DFT results

Q: What does revPBE+D3 give for Zr5Pb3 in P6_3/mcm?
A: The V/N is 23 Å^3/atom.
As measured, it has a volume of 23.04 Å³/atom (diffraction).

Q: What does r²SCAN0 give for Cs2NaBiCl6 in Fm-3m?
A: The V/N is 32 Å^3/atom.
In experiments on Cs2NaBiCl6 (Fm-3m), the volume is 31.87 Å³/atom (298 K, diffraction).

Task: estimate the DFT-PBEsol result for high-temperature monoclinic Bi2MoO6 (remark: of the electrons alone, at long wavelengths).
Answer: refraction index 2.40 and linear birefringence 0.0387

Q: What does LAK give for calcite-type VBO3 (using the r2SCAN+U-optimized structure)?
A: The calculated energy band gap is 0.6 eV.

Task: estimate the rev-vdW-DF2 result for BaTiSi3O9 in P-6c2.
Answer: length of lattice vector a 6.665 Å and c lattice constant 9.842 Å
Measurements on it find a = 6.61, c = 9.72 Å (benitoite).

Task: estimate the r²SCAN+rVV10 result for UO in Fm-3m.
Answer: total magnetic moment per atom 1.1 μB/atom

Q: What does r²SCAN+rVV10 give for rock-salt RbCl?
A: The highest Γ-point phonon frequency including LO-TO splitting is 178 cm-1 and the longitudinal optical phonon frequency at the Γ point is 178 cm-1.
Experiment gives it a zone-centre LO phonon of 171 cm⁻¹ (at 77 or 295 K).

Task: estimate the optB88-vdW result for hexagonal Ce3Al.
Answer: speed of sound for longitudinal waves 3.02 km s⁻¹, S-wave velocity V_S 1.46 km s⁻¹ and T_D 155 K

Q: What does HSE06+D3 give for KCu3S2 in C2/m?
A: The length of lattice vector a is 14.452 Å, the b lattice parameter is 3.836 Å, the c lattice constant is 7.951 Å and the β angle is 113.60 °.
In the lab, it shows a = 14.773, b = 3.946, c = 8.182 Å (single crystal, X-ray diffraction, on the paper's own axes).

Q: What does r²SCAN+D4 give for O'3-NaNiO2?
A: The polycrystalline shear modulus G is 82.6 GPa, the Young's modulus (isotropic average) is 205 GPa, the orientation-averaged Poisson's ratio is 0.243, the elastic modulus C11 is 223 GPa, the elastic modulus C12 is 85.1 GPa and the elastic modulus C13 is 64.2 GPa.

Q: What does DFT-HSE06 give for Cs3Bi2I6Cl3 in P-3m1?
A: The length of lattice vector a is 8.408 Å and the c lattice constant is 10.121 Å.
Experiment gives it a = 8.244, c = 10.034 Å (trigonal layered <111> halide perovskite, 300 K, synchrotron powder XRD refinement).

Task: estimate the vdW-DF2 result for CsTbCdSe3 in Cmcm.
Answer: V/N 35 Å^3/atom
Experiment gives it a volume of 31.23 Å³/atom (153 K, diffraction).

Q: What does revPBE give for fcc Ir in Fm-3m?
A: The elastic modulus C33 is 568 GPa, the elastic modulus C44 is 249 GPa and the elastic modulus C66 is 249 GPa.
Measurements on it find a C44 of 256 GPa (single crystal, 300 K).

Task: estimate the r²SCAN+U result for YCrO4 in I41/amd.
Answer: B_0 138 GPa
In the lab, it shows a bulk modulus of 136 GPa (zircon, powder, 300 K, high-pressure XRD).

Q: What does revTPSS give for alpha-B6O?
A: The V/N is 7 Å^3/atom.
As measured, B6O (R-3m) has a volume of 7.37 Å³/atom (diffraction).

Task: estimate the vdW-DF-cx result for NaBrO3 in P2_13.
Answer: length of lattice vector a 6.722 Å
In experiments on it, a = 6.72 Å (G0_1 (NaClO3 type), diffraction).

Q: What does r²SCAN, corrected for spin-orbit coupling give for PrPt in Pnma?
A: The formation energy per atom is -1.2 eV/atom.
Experimentally, PrPt (Cmcm) has a formation enthalpy of -206.9 kJ/mol (298 K, high temperature calorimetry).

Q: What does r²SCAN+D4 give for stannite Cu2CoSnS4?
A: The m_spin(Co) is 2.22 μ_B.

Q: What does HSE06+D3 give for Cs2HfF6 in P-3m1?
A: The highest Γ-point phonon frequency including LO-TO splitting is 587 cm-1.

Task: estimate the PET-OMat (a learned potential that was trained on PBE), at its own relaxed structure and not DFT's result for PbB4O7 in Pmn2_1.
Answer: formation energy per atom -2.2 eV/atom
As measured, it has a formation enthalpy of -2858 kJ/mol (298 K).

Task: estimate the DFT-HSE06 result for Sr in Fm-3m.
Answer: total magnetic moment per atom 0.2 μB/atom

Q: What does DFT-PBE give for pretulite (ScPO4) (remark: the highest of several in any direction)?
A: The longitudinal optical phonon frequency at the Γ point is 1151 cm-1.

Task: estimate the r²SCAN+rVV10, corrected for spin-orbit coupling result for marcasite FeTe2 in Pnnm.
Answer: calculated energy band gap 0.4 eV
Experimentally, it has a band gap of 0.35 eV (electrical transport).

Task: estimate the rVV10 result for Sc2Co in I4/mcm.
Answer: m_spin(Sc) 0.00 μ_B and m_spin(Co) 0.00 μ_B